Simulation summary

crystal & space group & system & functional & result & measured \\
\hline
WMoS4 & C2/m & sheet, 2 layers & HSE06@PBE & calculated bandgap energy 1.80 eV & WMoS4 (alloy, P63/mmc): band gap = 2.2 eV (1 layer, 300 K, scanning tunnelling spectroscopy) \\
Ti3CN2 & I4/mmm & neutral nitrogen monovacancy (V_N), supercell size: 30 atoms, reference: pure elements & DFT-r2SCAN & formation enthalpy 3.08 eV & - \\